{"compound": "monoclinic silver tetrachloroaurate", "space_group": "C2/c", "system": "(001) in-plane biaxial strain of +1%", "method": "SOGGA11-X", "calculated smallest direct gap [eV]": 3.816}
{"compound": "cinnabar cadmium telluride", "space_group": "P3₁21", "method": "r2SCANh", "calculated smallest direct gap [eV]": 1.230, "measured": "CdTe (F-43m): band gap 1.56 eV (bulk)"}
{"compound": "triclinic zinc metatitanate", "space_group": "P1̄", "method": "PBEsol+U", "calculated smallest direct gap [eV]": 3.862, "measured": "ZnTiO3 (R-3): band gap 3.06 eV"}
{"compound": "alpha-magnesium sesquicarbide", "system": "(001) in-plane biaxial strain of -2.4%", "method": "DSH", "calculated smallest direct gap [eV]": 4.375}
{"compound": "orthorhombic Ag₂CdSiS₄", "space_group": "Pmn2₁", "method": "LDA", "calculated smallest direct gap [eV]": 0.875, "measured": "band gap 2.56 eV (powder, diffuse reflectance)"}
{"compound": "Ag2ZnSiS2Se2", "space_group": "Fmm2", "method": "TASK", "calculated smallest direct gap [eV]": 2.039}
{"compound": "rhombohedral LiAuH₂", "space_group": "R3̄m", "system": "uniaxial ε_[0001] = +3%, ε⊥ = 0", "method": "SCAN", "calculated smallest direct gap [eV]": 0.736}
{"compound": "YAgTe2", "space_group": "P-3m1", "method": "HSE", "calculated smallest direct gap [eV]": 1.896}
{"compound": "monoclinic ZnGe₂O₅", "space_group": "C2/c", "method": "GGA-PBEsol", "calculated smallest direct gap [eV]": 1.946}
{"compound": "ScSeF", "space_group": "C2/m", "method": "evGW@r2SCAN", "calculated smallest direct gap [eV]": 4.010}
{"compound": "trigonal CsLaHgBr₆", "space_group": "P312", "system": "under 1 GPa pressure", "method": "DD-r2SCANH", "calculated smallest direct gap [eV]": 4.537}
{"compound": "tetragonal AlBAs₂", "space_group": "P4̄m2", "system": "(001) in-plane biaxial strain of -1.5%", "method": "GGA-PBEsol", "calculated smallest direct gap [eV]": 0.432}
{"compound": "trigonal Mg₂Zn₄Se₃Te₃", "space_group": "P3m1", "method": "OFR2", "calculated smallest direct gap [eV]": 0.897}
{"compound": "monoclinic cadmium selenide", "space_group": "P2₁/m", "system": "under 1.5 GPa pressure", "method": "HISS+SOC", "calculated smallest direct gap [eV]": 1.525, "measured": "CdSe (wurtzite, P63mc) at ambient pressure: band gap 1.75 eV (300 K)"}
{"compound": "hexagonal W₃MoSe₈", "space_group": "P6̄m2", "method": "GFN1-xTB (tight binding)", "remark": "doubtful: it relaxed to a cell whose proportions differ from the given one's by over 8%", "calculated smallest direct gap [eV]": 1.301}
{"compound": "tetragonal CuAlSnS₄", "space_group": "I4̄", "method": "GGA-PBEsol", "calculated smallest direct gap [eV]": 1.075}
{"compound": "tetragonal K₂BaTa₂O₇", "space_group": "I4/mmm", "system": "under 16 GPa pressure", "method": "HSE", "calculated smallest direct gap [eV]": 3.995}
{"compound": "monoclinic HgZn₅S₄Te₂", "space_group": "Cm", "method": "DD-r2SCANH+SOC", "calculated smallest direct gap [eV]": 1.548}
{"compound": "In5P4As", "space_group": "R3m", "method": "LDA", "calculated smallest direct gap [eV]": 0.201}
{"compound": "Sr3GeO5", "space_group": "P-43m", "method": "DD-PBE0", "calculated smallest direct gap [eV]": 5.093}
{"compound": "triclinic Zr₂TaNb₅Se₁₂", "space_group": "P1", "method": "r²SCAN", "calculated smallest direct gap [eV]": 0.759}
{"compound": "cubic AlB₃N₄", "space_group": "P4̄3m", "method": "DD-RSH-CAM", "calculated smallest direct gap [eV]": 5.826}
{"compound": "cubic YRhS", "space_group": "F4̄3m", "method": "HSE", "calculated smallest direct gap [eV]": 0.301}
{"compound": "monoclinic NaMgCuSe₂", "space_group": "P2/c", "method": "DD-r2SCANH", "calculated smallest direct gap [eV]": 4.022}